Computed values

formula & symmetry & system & method & remark & result & experimental value \\
\hline
Ag$_2$PtY$_3$ & P4/mmm, No. 123 & - & MACE-MPA-0 (machine-learned potential) & - & maximum zone-centre vibrational frequency of the computational cell 146.1 cm-1 & - \\
CaAs$_2$O$_6$ & P$\bar{3}$1m, No. 162 & - & r2SCAN & - & maximum zone-centre vibrational frequency of the computational cell 758.0 cm-1 & - \\
ThCs$_2$Br$_2$Cl$_3$I & Fmm2, No. 42 & - & MACE-MPA-0 (machine-learned potential) & - & maximum zone-centre vibrational frequency of the computational cell 264.5 cm-1 & - \\
TiS3 & P21/m & - & LDA & doubtful: differences from other cells or methods may come from unequal k-meshes, smearings or other settings & maximum zone-centre vibrational frequency of the computational cell 520.0 cm-1 & - \\
InKCs$_2$Cl$_6$ & R$\bar{3}$, No. 148 & - & PET-OMAD-S (machine-learned potential) & - & maximum zone-centre vibrational frequency of the computational cell 275.4 cm-1 & - \\
NiMg$_3$O$_4$ & Pm$\bar{3}$m, No. 221 & under uniaxial strain of +3% in the [110] direction, other dimensions fixed & HSE06 & - & maximum zone-centre vibrational frequency of the computational cell 570.2 cm-1; largest local spin magnetic moment μ$_{spin}$ 1.692 Bohr magnetons; ΔE vs. the undeformed cell 8.643 meV/atom; σ$_{uniaxial}$ (tensile > 0) 9.723 GPa & - \\
SiSeS & P21 & - & MACE-MPA-0+D3(BJ) (machine-learned potential) & - & maximum zone-centre vibrational frequency of the computational cell 521.1 cm-1; mixing energy relative to SiS$_2$ and SiSe$_2$ in the P21/c structure 7.830 meV/atom & - \\
ilmenite-type ZnGeO$_3$ & - & - & HSE06 & - & maximum zone-centre vibrational frequency of the computational cell 720.8 cm-1 & - \\
Cd$_5$MgS$_6$ & Cm, No. 8 & - & CHGNet 0.3.0 (machine-learned potential) & - & maximum zone-centre vibrational frequency of the computational cell 278.8 cm-1; mixing energy relative to CdS and MgS in the F$\bar{4}$3m structure 4.042 meV/atom & - \\
CaSi2 & P4332 & - & PBEsol & - & maximum zone-centre vibrational frequency of the computational cell 459.9 cm-1 & - \\
GaY$_2$N$_3$ & Immm, No. 71 & - & PBEsol & - & maximum zone-centre vibrational frequency of the computational cell 601.5 cm-1 & - \\
SeIBr & P1, No. 1 & - & SevenNet-0+D3(BJ) (machine-learned potential) & doubtful: it relaxed to a cell whose proportions differ from the given one's by over 8% & maximum zone-centre vibrational frequency of the computational cell 229.0 cm-1 & - \\
Ga$_2$In$_2$NP$_2$As & Pmm2, No. 25 & - & PET-OMAD-S (machine-learned potential) & - & maximum zone-centre vibrational frequency of the computational cell 492.1 cm-1; mixing energy relative to In$_4$NP$_2$As and Ga$_4$NP$_2$As in the Pmm2 structure 41.62 meV/atom & - \\
RaBa$_5$As$_3$I$_3$ & Cm, No. 8 & - & r2SCAN & - & maximum zone-centre vibrational frequency of the computational cell 136.5 cm-1; mixing energy relative to Ra$_2$AsI and Ba$_2$AsI in the R$\bar{3}$m structure 1.689 meV/atom & - \\
TaTiSi & P4/nmm, No. 129 & - & PET-OMat-S (machine-learned potential) & - & maximum zone-centre vibrational frequency of the computational cell 367.5 cm-1 & - \\
GaLiSc$_2$ & I4/mmm, No. 139 & - & PET-OMAD-S (machine-learned potential) & - & maximum zone-centre vibrational frequency of the computational cell 358.2 cm-1 & - \\
Cs2KInBrCl3 & Pm & - & PET-OMAD-S (machine-learned potential) & - & maximum zone-centre vibrational frequency of the computational cell 132.3 cm-1; mixing energy relative to Cs$_2$KInBr$_4$ and Cs$_2$KInCl$_4$ in the P2/m structure 3.449 meV/atom & - \\
ZnAt$_2$ & P$\bar{3}$m1, No. 164 & - & rev-vdW-DF2 & - & maximum zone-centre vibrational frequency of the computational cell 108.7 cm-1 & - \\
PbHgLi$_2$Te$_4$ & I$\bar{4}$2m, No. 121 & - & r2SCAN & - & maximum zone-centre vibrational frequency of the computational cell 334.8 cm-1 & - \\
MnTe & Cmc21 & +2.4% uniaxial strain along [100] & PBEsol & - & maximum zone-centre vibrational frequency of the computational cell 199.8 cm-1; largest local spin magnetic moment μ$_{spin}$ 4.134 Bohr magnetons & MnTe (P63/mmc): ordered moment 4.62 μB (for Mn, at 2 K, by neutron diffraction, on a single crystal) \\
AuRbC$_2$ & P4$_2$/mmc, No. 131 & - & WC & - & maximum zone-centre vibrational frequency of the computational cell 2004 cm-1 & - \\
Zn$_2$Cd$_3$Se$_2$S$_2$Te & Imm2, No. 44 & - & HSE06 & - & maximum zone-centre vibrational frequency of the computational cell 308.2 cm-1; mixing energy relative to Cd$_3$Zn$_2$Se$_4$Te and Cd$_3$Zn$_2$S$_4$Te in the Imm2 structure -1.534 meV/atom & - \\
fluorite-type BaBr$_2$ & - & - & HSE06+D3 & - & maximum zone-centre vibrational frequency of the computational cell 120.2 cm-1 & - \\
InVF$_3$ & Pm$\bar{3}$m, No. 221 & biaxially strained by -3% in the (111) plane, cell otherwise fixed & PBE0 & - & maximum zone-centre vibrational frequency of the computational cell 538.6 cm-1; largest local spin magnetic moment μ$_{spin}$ 2.409 Bohr magnetons; ΔE vs. the undeformed cell 14.46 meV/atom; mean in-plane stress (negative in compression) -5.561 GPa & - \\
Sc$_2$SrO$_4$ & Fd$\bar{3}$m, No. 227 & - & r2SCAN+D3(BJ) & - & maximum zone-centre vibrational frequency of the computational cell 646.2 cm-1 & - \\
NICl & P$\bar{1}$, No. 2 & - & r2SCAN+D3(BJ) & - & maximum zone-centre vibrational frequency of the computational cell 2400 cm-1 & - \\
Hg$_4$TeS$_3$ & P$\bar{4}$3m, No. 215 & - & r2SCAN & - & maximum zone-centre vibrational frequency of the computational cell 242.9 cm-1; mixing energy relative to HgTe and HgS in the F$\bar{4}$3m structure 24.31 meV/atom & - \\
SnGe$_3$RuP$_4$ & P1, No. 1 & - & HSE06 & - & maximum zone-centre vibrational frequency of the computational cell 409.6 cm-1; mixing energy relative to Ge$_4$RuP$_4$ and Sn$_4$RuP$_4$ in the P1 structure 33.99 meV/atom & - \\
Lu$_3$YBa$_4$O$_{10}$ & C2, No. 5 & - & HSE06 & - & maximum zone-centre vibrational frequency of the computational cell 653.2 cm-1; mixing energy relative to Ba$_2$Lu$_2$O$_5$ and Ba$_2$Y$_2$O$_5$ in the Ima2 structure -1.654 meV/atom & - \\
Ga$_2$SeS$_3$ & P1, No. 1 & - & HSE06 & - & maximum zone-centre vibrational frequency of the computational cell 414.5 cm-1 & - \\
AuRbCs$_2$C$_4$N$_4$ & Cc, No. 9 & - & HSE06 & - & maximum zone-centre vibrational frequency of the computational cell 2188 cm-1; mixing energy relative to Cs$_3$AuC$_4$N$_4$ and Rb$_3$AuC$_4$N$_4$ in the R3c structure 1.760 meV/atom & - \\
2H-GaCuO$_2$ & P6$_3$/mmc, No. 194 & - & PBEsol & - & maximum zone-centre vibrational frequency of the computational cell 748.8 cm-1 & - \\